CdHgZnTe3 (C2) by DFT-LDA (remark: doubtful: the gap is so narrow that the bands may be crossed or inverted) => calculated band gap 0.05 eV
BeHg2Zn2Te5 (R3m), (11-20) surface, 4.4 Å film by GGA-PBE => calculated band gap 1.78 eV
(11-20)-oriented Cu3Zn surface (R-3m, #166), 3.8 Å thick by DFT-LDA => calculated band gap 0.00 eV
CrB-type BaPb by AM05 => calculated band gap 0.00 eV
(110)-oriented NaCr2S4 surface (P2/m, #10), 14.9 Å thick by GGA-PBE => calculated band gap 0.00 eV
CdZn5S4Te2 (Cm, #8) by PBE0@PBE => calculated band gap 2.31 eV
Zr2TiSe6 (C2/m), sheet, 1 layer by rev-vdW-DF2 (remark: doubtful: the gap is so narrow that the bands may be crossed or inverted) => calculated band gap 0.03 eV
NaSi2N3 (Cmc2_1, #36) by GGA-PBEsol => calculated band gap 4.22 eV
delafossite YCuO2 (R-3m) by HSE => calculated band gap 3.86 eV; vs measured: YCuO2 (phase not stated): optical gap = 3.5 eV
Ir2Cu (I4/mcm, #140) by GGA-PBE => calculated band gap 0.00 eV
GeSi3 (P3m1), (11-20) surface, 3.9 Å film, hydrogen-capped by PBE0@PBE => calculated band gap 4.31 eV
GaTeCl (Pnnm, #58), two-dimensional structure, 1 ML by GLLB-SC => calculated band gap 3.48 eV
Al2PSb (Cm), (010) surface, 4.1 Å film by HSE06@PBE => calculated band gap 2.39 eV
Hg2SO4 (P2/c) by HSE06@PBE => calculated band gap 3.01 eV
Sn3GeO4 (I4mm, #107) by HSEsol => calculated band gap 1.14 eV
HfSSe (C2/m, #12), two-dimensional structure, 3-layer-thick film by r2SCAN+D3(BJ) => calculated band gap 0.95 eV
AgCoO2 (silver cobalt oxide) (R-3m, #166) by GGA-PBEsol => calculated band gap 0.24 eV
alumotantite (aluminum tantalate) by PBE0@PBE => calculated band gap 5.96 eV
InAuNiSn (P3m1), (11-20) surface, 8.3 Å film by GGA-PBE => calculated band gap 0.00 eV
(11-20)-oriented WCr2P3 surface (P-6m2, #187), 6.2 Å thick by GGA-PBEsol (remark: doubtful) => calculated band gap 0.00 eV
GaAl3O6 (R3, #146) by DFT-LDA => calculated band gap 4.44 eV; vs measured: GaAl3O6 (alloy, R-3c): band gap = 7.88 eV (film, XPS energy-loss onset)
CdMnTe2 (P-3m1, #164) by GGA-PBE (remark: not the ground state) => calculated band gap 0.00 eV; vs measured: CdMnTe2 (alloy, F-43m): band gap = 2.2 eV (293 K, optical absorption edge)
Pb2SnSe2Te (I4mm, #107) by GGA-PBE => calculated band gap 0.16 eV
(110)-oriented monoclinic trinickel tetraselenide surface, 10.4 Å thick by GGA-PBEsol => calculated band gap 0.00 eV; vs measured: bulk Ni3Se4 (C2/m): band gap = 0 eV (metallic, no gap)
BiSb3Te6, two-dimensional structure by GGA-PBEsol => calculated band gap 0.71 eV
(001)-oriented pyrite-type osmium diselenide surface, 5.9 Å thick by r²SCAN => calculated band gap 0.34 eV
ZrN (zirconium nitride) (P6_3/mmc, #194), (10-10) surface, 8.2 Å thick by WC => calculated band gap 0.00 eV; vs measured: bulk ZrN (NaCl type, Fm-3m): band gap = 0 eV (a metal, no gap)
α-calcium fluoride by PBE0@PBE => calculated band gap 10.03 eV; vs measured: band gap = 12.0 eV
TiVSi4 (F222) by GGA-PBEsol => calculated band gap 0.00 eV
MgZnCdO3 (Cm, #8) by HSE => calculated band gap 2.15 eV
NaLiH4N2 (Fdd2) by PBEsol+D3 => calculated band gap 2.31 eV
Al3InBP5 (Cm, #8) by r²SCAN => calculated band gap 1.16 eV